| crystal | space group | case | observed | functional | remark | result |
|---|---|---|---|---|---|---|
| Pd6TiY2 | No. 191 | on the lattice of Y2TiCu6 | - | DFT (LDA) | - | density of states within about 0.2 eV of the Fermi level 1.011 states/eV per atom; spin polarisation near the Fermi level 2.96 %; largest spin moment on one atom 0.299 μB |
| Lu2MoW | No. 99 | - | - | BEEF-vdW | - | formation energy 0.16 eV/atom |
| BaIn6Mg2Sr | No. 21 | -1.5% biaxial strain in the (001) plane | - | DFT-PBEsol | - | theoretical band gap 0.00 eV |
| AlPd3 | No. 221 | on the lattice of CrPd3 | - | hybrid DFT (HSE06) | - | density of states within about 0.4 eV of the Fermi level 0.537 states/eV per atom |
| Pd3Pt2Fe3 | R-3m | - | - | v2-sregTM | not the ground state | magnetic moment 1.36 μB/atom |
| spinel CdGa2O4 | Fd-3m | at 4 GPa | - | CHGNet 0.3.0 (machine-learned potential) | - | longitudinal speed of sound in a polycrystal 5.782 km/s; transverse speed of sound in a polycrystal 2.315 km/s; elastic Debye temperature 344.4 K |
| Co4FePt | No. 25 | - | - | DFT (LDA) | doubtful | magnetocrystalline anisotropy (positive for an easy axis) 0.030 meV/atom; magnetocrystalline anisotropy per volume (positive for an easy axis) 0.436 MJ/m³ |
| FeHfInRh | No. 111 | - | - | DFT-PBEsol | - | density of states within about 0.4 eV of the Fermi level 0.482 states/eV per atom; energy relative to the F-43m order -6.121 meV/atom |
| BaMgTe2 | No. 123 | - | - | hybrid DFT (HSE06) | - | electron effective mass 0.19 m_e |
| Ba3MoO6 | No. 12 | - | - | PET-MAD-S 1.6 (machine-learned potential) | - | bulk modulus 98 GPa |
| CuFeIr6 | No. 123 | -1.2% uniaxial strain along [110] | - | hybrid DFT (HSE06) | - | density of states within about 0.2 eV of the Fermi level 0.639 states/eV per atom; spin polarisation near the Fermi level -20.54 %; largest spin moment on one atom 3.606 μB |
| guanajuatite (bismuth selenide) | - | +0.75% shear strain between [010] and [001] | unstrained Bi2Se3 (R-3m): hole mass 0.25 m_e (cyclotron mass, B perpendicular to c) | DFT-PBEsol | doubtful | hole mass (harmonic mean over directions) 0.312 m_e |
| AlAuCuGa | No. 216 | on the lattice of NiCuGaAl | - | SCAN | - | density of states within about 0.2 eV of the Fermi level 0.238 states/eV per atom; mean Fermi velocity 8.203 10⁵ m/s |
| CsTcF6 | R-3m | +1.5% biaxial strain in the (0001) plane | - | DFT (r2SCAN) | - | strain normal to the (0001) plane -1.292 % |
| CaGa2GeO6 | No. 148 | - | - | DFT (r2SCAN) | - | electron effective mass 0.36 m_e |
| As2BiCd4K4Sb | No. 107 | -1.2% biaxial strain in the (110) plane | - | PET-OMat-S (machine-learned potential) | - | energy relative to the unstrained cell 1.291 meV/atom; mean in-plane stress, positive in tension -0.564 GPa |
| tantalum disulfide (TaS2) | No. 166 | at 0.5 GPa | - | rev-vdW-DF2 | - | theoretical band gap 0.00 eV |
| ditungsten boride (W2B) | No. 140 | at 9 GPa | W2B (I4/mcm) at ambient pressure: volume 12.26 Å³/atom (diffraction) | r2SCAN+SOC | - | volume 12.0 Å³/atom |
| MgO4Zn3 | No. 26 | +4.5% shear strain between [010] and [001] | - | rigid-ion Morse (force field) | - | energy relative to the unstrained cell 3.118 meV/atom; shear stress 1.891 GPa |
| EuZn | No. 62 | - | - | DFT-PBEsol | - | longitudinal speed of sound in a polycrystal 2.651 km/s; transverse speed of sound in a polycrystal 1.239 km/s; elastic Debye temperature 140.7 K |
| Ni8Ga | I4/mmm | - | - | DFT-PBEsol | - | volume 10.6 Å³/atom |
| sulfur (S) | No. 154 | - | - | evGW@r2SCAN | - | theoretical smallest direct gap 4.734 eV |
| ScTi2InN | P4/mmm | - | - | DFT-PBEsol | - | formation energy -1.05 eV/atom |
| Ir3Ta | No. 166 | - | - | DFT-PBEsol | - | bulk modulus 356 GPa |